First-principles data

We ran PBEsol on ordered Cs0.5Rb0.5H (P4/mmm, no. 123) and found that its volume is 28.6 Å³/atom.
When Zr2Nb3CN4 (Immm) is calculated with PBE, the formation energy is -1.18 eV/atom.
As measured, Sb (R-3m) has a volume of 30.20 Å³/atom (diffraction). When rhombohedral Sb is calculated with PBE, the volume is 32.0 Å³/atom.
We ran HSE06@PBE on the (11-20) face of MgZnSSe (P3m1, no. 156) (4.0 Å film) and found that its theoretical smallest direct gap is 4.107 eV.
When ordered InAs0.5Sb0.5 (P-4m2, no. 115) is calculated with LDA, the volume is 30.5 Å³/atom.
When Sn3HfO8 (Pmmm, no. 47) is calculated with MACE-MPA-0 (machine-learned potential), the formation energy is -2.29 eV/atom.
When the (001) surface of ThSb (Fm-3m) (9.4 Å film) is calculated with r2SCAN, the work function is 3.19 eV.
We ran revPBE+D3(BJ) on arsenic incorporated on the phosphorus sublattice (As_P) (next to 2 Al and 2 Ga) in GaAl2P3 (Imm2, no. 44) (1 in 15) (remark: doubtful: it includes the strain energy of another functional's geometry) and found that its substitution energy is 0.30 eV.